Simulation summary

Q: What does DFT (PBEsol) give for Ba2Sr2Ag (P4/mmm)?
A: The electronic density of states near the Fermi level (within about 0.2 eV) is 1.004 states/eV per atom, the modulus of rigidity (Hill average) is 8.09 GPa, the Young's modulus (Voigt–Reuss–Hill average) is 20.73 GPa, the elastic tensor component C11 is 28.53 GPa, the elastic tensor component C12 is 10.80 GPa and the elastic tensor component C13 is 8.18 GPa.

Task: estimate the MS0 result for ScTi2RuN (I4/mcm).
Answer: electronic density of states near the Fermi level (within about 0.2 eV) 0.898 states/eV per atom

Task: estimate the TM result for Ni2CuAl (P4/mmm).
Answer: electronic density of states near the Fermi level (within about 0.2 eV) 0.266 states/eV per atom and mean magnitude of the group velocity on the Fermi surface 4.443 10⁵ m/s

Task: estimate the hybrid DFT (HSE06) result for BaPtAl3 (I4mm).
Answer: electronic density of states near the Fermi level (within about 0.2 eV) 0.436 states/eV per atom

Q: What does hybrid DFT (HSE06) give for Ba2AgAu4As3 (P-4m2)?
A: The electronic density of states near the Fermi level (within about 0.2 eV) is 0.237 states/eV per atom.

Q: What does DFT (r2SCAN) give for B4AlSb3As2 (Imm2) (+1.5% uniaxial strain along [001])?
A: The electronic density of states near the Fermi level (within about 0.2 eV) is 0.061 states/eV per atom, the E_strained − E_unstrained is 1.834 meV/atom and the stress along the uniaxial loading direction (positive for tension) is 2.189 GPa.

Task: estimate the HISS result for BaRu2AsP (I4mm).
Answer: electronic density of states near the Fermi level (within about 0.2 eV) 0.224 states/eV per atom

Task: estimate the AM05 result for ZrNiSn (P63mc) (on the lattice of ZrPdSn).
Answer: electronic density of states near the Fermi level (within about 0.2 eV) 0.262 states/eV per atom

Task: estimate the DFT (r2SCAN) result for PtCu3 (C2/m).
Answer: electronic density of states near the Fermi level (within about 0.2 eV) 0.336 states/eV per atom and mean magnitude of the group velocity on the Fermi surface 7.234 10⁵ m/s

Q: What does MS2 give for Ta2Ru (I4/mmm)?
A: The electronic density of states near the Fermi level (within about 0.2 eV) is 0.915 states/eV per atom and the mean magnitude of the group velocity on the Fermi surface is 3.750 10⁵ m/s.

Q: What does N12 give for PtIn2 (Fm-3m) (+3% shear strain between [110] and [001])?
A: The electronic density of states near the Fermi level (within about 0.2 eV) is 0.382 states/eV per atom, the mean magnitude of the group velocity on the Fermi surface is 11.25 10⁵ m/s, the E_strained − E_unstrained is 1.980 meV/atom and the shear stress is 0.932 GPa.

Q: What does DFT (r2SCAN) give for V3HfCN3 (I4mm)?
A: The electronic density of states near the Fermi level (within about 0.2 eV) is 0.762 states/eV per atom.

Q: What does TASK give for MoP2 (C2/m) (+3% biaxial strain in the (001) plane, other dimensions held)?
A: The electronic density of states near the Fermi level (within about 0.2 eV) is 0.271 states/eV per atom.

Task: estimate the DFT (PBEsol) result for Ir (+1.6% uniaxial strain along [110]).
Answer: electronic density of states near the Fermi level (within about 0.2 eV) 0.914 states/eV per atom, mean magnitude of the group velocity on the Fermi surface 7.871 10⁵ m/s, direction-averaged ωp 10.65 eV, direction-averaged resistivity scaling figure of merit (ρ0λ) 3.694 10⁻¹⁶ Ω m², E_strained − E_unstrained 6.656 meV/atom and stress along the uniaxial loading direction (positive for tension) 9.274 GPa
As measured, Ir (Fm-3m) has a product of resistivity and mean free path of 3.8 10⁻¹⁶ Ω m² (film, 295 K, by Fuchs' model, Fuchs-Sondheimer fit of resistivity against thickness).

Task: estimate the DFT (PBEsol) result for fluorite-type CoSi2 (+1% biaxial strain in the (110) plane).
Answer: electronic density of states near the Fermi level (within about 0.2 eV) 0.349 states/eV per atom, mean magnitude of the group velocity on the Fermi surface 7.351 10⁵ m/s, direction-averaged ωp 6.410 eV, direction-averaged resistivity scaling figure of merit (ρ0λ) 9.272 10⁻¹⁶ Ω m², E_strained − E_unstrained 2.493 meV/atom and half-trace of the in-plane stress tensor (compression negative) 3.050 GPa
Experimentally, unstrained CoSi2 (Fm-3m) has a plasma energy of 5.8 eV (optical).

Task: estimate the DFT (r2SCAN) result for OsAgO4 (I-4) (remark: doubtful: it relaxed to a cell whose proportions differ from the given one's by over 8%).
Answer: electronic density of states near the Fermi level (within about 0.2 eV) 0.459 states/eV per atom, spin polarisation of the electronic states near the Fermi level 89.04 %, elastic tensor component C11 21.90 GPa, elastic tensor component C12 8.12 GPa, elastic tensor component C13 7.70 GPa and elastic tensor component C33 12.97 GPa